Simulation summary

* Mg3HgTe4 in P-43m, at 4 GPa: r²SCAN (remark: without LO-TO splitting) maximum zone-center phonon frequency (no LO-TO splitting) 297 1/cm
* Sr4SiGeO8 in F222: r²SCAN (remark: without LO-TO splitting) maximum zone-center phonon frequency (no LO-TO splitting) 884 1/cm
* ZrWS2Te2 in P3m1: r2SCAN+rVV10 (remark: without LO-TO splitting) maximum zone-center phonon frequency (no LO-TO splitting) 369 1/cm
* TaTe4 in P4/mcc, strained +1.12% in shear between [110] and [001]: r²SCAN (remark: without LO-TO splitting) maximum zone-center phonon frequency (no LO-TO splitting) 177 1/cm
* Ni2B in I4/mcm: LDA (remark: without LO-TO splitting) maximum zone-center phonon frequency (no LO-TO splitting) 509 1/cm
* GaAl4Sb3As2 in R3m: PBEsol (remark: without LO-TO splitting) maximum zone-center phonon frequency (no LO-TO splitting) 357 1/cm
* LaPdSi in P-6m2: PBEsol (remark: without LO-TO splitting) maximum zone-center phonon frequency (no LO-TO splitting) 309 1/cm
* GeSi7 in Cm, -1.6% (001) biaxial strain: PET-OMAD-S (machine-learned potential) (remark: without LO-TO splitting) maximum zone-center phonon frequency (no LO-TO splitting) 510 1/cm
* RuB2 in Pmmn: HSE06 (remark: without LO-TO splitting) maximum zone-center phonon frequency (no LO-TO splitting) 856 1/cm
* MnPtCu2 in I4/mmm: r²SCAN (remark: without LO-TO splitting) maximum zone-center phonon frequency (no LO-TO splitting) 237 1/cm
* MoAs in P-6m2, at the lattice parameters of MoP: PET-OMAD-S (machine-learned potential) (remark: without LO-TO splitting) maximum zone-center phonon frequency (no LO-TO splitting) 375 1/cm
* stannite-type Cu2ZnSnSe4, (110)-plane biaxial strain: +2%, cell clamped out of plane: PET-OMAD-S (machine-learned potential) (remark: without LO-TO splitting) maximum zone-center phonon frequency (no LO-TO splitting) 211 1/cm [lab value: unstrained Cu2ZnSnSe4 (I-4): highest zone-centre phonon = 236 cm⁻¹ (powder, Raman)]
* SnI2 in P3m1: LDA (remark: without LO-TO splitting) maximum zone-center phonon frequency (no LO-TO splitting) 160 1/cm
* Sn5S4Te in C2/m: PET-OMAD-S (machine-learned potential) (remark: without LO-TO splitting) maximum zone-center phonon frequency (no LO-TO splitting) 214 1/cm
* W3MoS3Se5 in P3m1, at 4.5 GPa: rVV10 (remark: without LO-TO splitting) maximum zone-center phonon frequency (no LO-TO splitting) 408 1/cm
* TiPd7 in Fm-3m, +3% biaxial strain in the (001) plane, other dimensions held: EAM (force field) (remark: without LO-TO splitting) maximum zone-center phonon frequency (no LO-TO splitting) 235 1/cm
* CaMgZn2Al in I-4m2, -0.75% (001) biaxial strain: PET-OMat-S (machine-learned potential) (remark: without LO-TO splitting) maximum zone-center phonon frequency (no LO-TO splitting) 273 1/cm
* NiLi in Pm-3m: PBEsol (remark: without LO-TO splitting) maximum zone-center phonon frequency (no LO-TO splitting) 452 1/cm
* HfTiC2 in Pmmn: HSE06 (remark: without LO-TO splitting) maximum zone-center phonon frequency (no LO-TO splitting) 706 1/cm
* Ti4Mo4C3N in I4mm: MACE-MPA-0 (machine-learned potential) (remark: without LO-TO splitting) maximum zone-center phonon frequency (no LO-TO splitting) 620 1/cm
* TaTiW8 in P-1: r²SCAN (remark: without LO-TO splitting) maximum zone-center phonon frequency (no LO-TO splitting) 314 1/cm
* In2Ga2As3Sb in P3m1, +1% (0001) biaxial strain: GFN1-xTB (tight binding) (remark: without LO-TO splitting) maximum zone-center phonon frequency (no LO-TO splitting) 243 1/cm
* RbMgAuS2 in Cmme: PBEsol (remark: without LO-TO splitting) maximum zone-center phonon frequency (no LO-TO splitting) 370 1/cm
* 2H-TaS2, +3% (0001) biaxial strain: HSE06+D3(BJ) (remark: without LO-TO splitting) maximum zone-center phonon frequency (no LO-TO splitting) 415 1/cm [lab value: unstrained TaS2 (2H, P63/mmc): highest zone-centre phonon = 400 cm⁻¹ (Raman spectroscopy)]